MACE-MPA-0 (machine-learned potential) run on Sn₂SiGeO₈ (Immm, No. 71) finished: G_VRH = 113.0 GPa, Young's modulus E in the Hill approximation = 286.3 GPa, Poisson's ratio (Voigt–Reuss–Hill average) = 0.267, polycrystalline longitudinal elastic wave velocity v_l = 7.658 km s⁻¹, speed of sound (shear waves, polycrystal) = 4.321 km s⁻¹, θ_D from elastic constants = 650.3 K
SevenNet-l3i5 (machine-learned potential) run on Zr₃Mo₃C₄Si₂ (P3̄m1, No. 164) finished: G_VRH = 91.10 GPa, Young's modulus E in the Hill approximation = 237.1 GPa, elastic tensor component C11 = 309.5 GPa, elastic tensor component C12 = 145.3 GPa, elastic tensor component C13 = 153.5 GPa, elastic tensor component C33 = 266.6 GPa
PET-MAD-S 1.6 (machine-learned potential) run on B2 MgAu (Pm-3m) finished: G_VRH = 29.06 GPa, Young's modulus E in the Hill approximation = 77.34 GPa, elastic tensor component C11 = 92.19 GPa, elastic tensor component C12 = 68.05 GPa, elastic tensor component C44 = 51.61 GPa, Poisson's ratio (Voigt–Reuss–Hill average) = 0.331
PBE+D3(BJ) run on Mg₂PBr (R3m, No. 160) finished: G_VRH = 11.39 GPa, Young's modulus E in the Hill approximation = 30.55 GPa, elastic tensor component C11 = 69.77 GPa, elastic tensor component C12 = 40.50 GPa, elastic tensor component C13 = 14.73 GPa
SevenNet-0 (machine-learned potential) run on HfTa₂Nb₂Si₅ (R3m, No. 160) (remark: doubtful: it relaxed to a cell whose proportions differ from the given one's by over 8%) finished: G_VRH = 33.83 GPa, Young's modulus E in the Hill approximation = 94.17 GPa, elastic tensor component C11 = 197.7 GPa, elastic tensor component C12 = 94.77 GPa, elastic tensor component C13 = 140.9 GPa, elastic tensor component C33 = 156.3 GPa
SevenNet-0 (machine-learned potential) run on LaInGa (P-6m2) finished: G_VRH = 5.05 GPa, Young's modulus E in the Hill approximation = 14.63 GPa, elastic tensor component C11 = 66.92 GPa, elastic tensor component C12 = 62.75 GPa, elastic tensor component C13 = 42.08 GPa, elastic tensor component C33 = 43.54 GPa
PET-MAD-S 1.6 (machine-learned potential) run on AgNaF₂ (R3̄m, No. 166) finished: G_VRH = 10.61 GPa, Young's modulus E in the Hill approximation = 30.02 GPa, elastic tensor component C11 = 73.79 GPa, elastic tensor component C12 = 40.38 GPa, elastic tensor component C13 = 51.97 GPa, elastic tensor component C33 = 111.7 GPa
GFN1-xTB (tight binding) run on SnGe (F-43m) finished: G_VRH = 22.37 GPa, Young's modulus E in the Hill approximation = 60.20 GPa, ΔE relative to C2/m = 251.8 meV atom⁻¹
r2SCAN meta-GGA run on wurtzite indium nitride finished: G_VRH = 56.53 GPa, Young's modulus E in the Hill approximation = 149.4 GPa, elastic tensor component C11 = 224.4 GPa, elastic tensor component C12 = 111.4 GPa, elastic tensor component C13 = 90.55 GPa, elastic tensor component C33 = 224.2 GPa [experimental value: C12 = 104 GPa (wurtzite, 300 K); InN (P63mc): C11 = 225 GPa (film, grazing-incidence inelastic x-ray scattering), C13 = 108 GPa (film, grazing-incidence inelastic x-ray scattering), C33 = 265 GPa (film, grazing-incidence inelastic x-ray scattering)]
PET-OMAD-S (machine-learned potential) run on HfMo2N3 (P-3m1) finished: G_VRH = 115.2 GPa, Young's modulus E in the Hill approximation = 308.3 GPa, elastic tensor component C11 = 467.8 GPa, elastic tensor component C12 = 219.6 GPa, elastic tensor component C13 = 270.4 GPa, elastic tensor component C33 = 410.0 GPa
GGA-PBEsol run on Sn2PbSi5 (P-42m), on the lattice of Sn2GeSi5 finished: G_VRH = 37.70 GPa, Young's modulus E in the Hill approximation = 99.32 GPa, elastic tensor component C11 = 124.2 GPa, elastic tensor component C12 = 74.00 GPa, elastic tensor component C13 = 72.54 GPa, elastic tensor component C33 = 128.7 GPa
GGA-PBE run on SnO2 (Fd-3m) finished: G_VRH = 14.33 GPa, Young's modulus E in the Hill approximation = 40.42 GPa, elastic tensor component C11 = 84.26 GPa, elastic tensor component C12 = 70.93 GPa, elastic tensor component C44 = 23.76 GPa [experimental value: SnO2 (P42/mnm): shear modulus = 101.8 GPa (single crystal, average of measured elastic constants), Young's modulus = 236 GPa (298 K)]
PET-OMat-S (machine-learned potential) run on Ti3Ir3GeSi2 (P-62m) finished: G_VRH = 80.96 GPa, Young's modulus E in the Hill approximation = 214.0 GPa, elastic tensor component C11 = 328.6 GPa, elastic tensor component C12 = 152.4 GPa, elastic tensor component C13 = 149.0 GPa, elastic tensor component C33 = 253.7 GPa
PET-OMat-S (machine-learned potential) run on vanadium diboride (VB₂) (P6/mmm, No. 191), on the lattice of TaB2 finished: G_VRH = 137.6 GPa, Young's modulus E in the Hill approximation = 304.3 GPa, elastic tensor component C11 = 427.3 GPa, elastic tensor component C12 = 35.63 GPa, elastic tensor component C13 = 28.47 GPa, elastic tensor component C33 = 195.0 GPa [experimental value: unstrained VB2 (P6/mmm): Young's modulus = 510 GPa]
GFN1-xTB (tight binding) run on InGa₅P₅Sb (P3m1, No. 156) finished: G_VRH = 32.07 GPa, Young's modulus E in the Hill approximation = 83.29 GPa, elastic tensor component C11 = 112.8 GPa, elastic tensor component C12 = 50.89 GPa, elastic tensor component C13 = 36.99 GPa, elastic tensor component C33 = 146.3 GPa
PET-OMAD-S (machine-learned potential) run on ordered PdGe₀.₅Si₀.₅ (P2₁, No. 4) (remark: doubtful: it relaxed to a cell whose proportions differ from the given one's by over 8%) finished: G_VRH = 29.95 GPa, Young's modulus E in the Hill approximation = 84.10 GPa, Poisson's ratio (Voigt–Reuss–Hill average) = 0.404, polycrystalline longitudinal elastic wave velocity v_l = 4.588 km s⁻¹, speed of sound (shear waves, polycrystal) = 1.843 km s⁻¹, θ_D from elastic constants = 253.3 K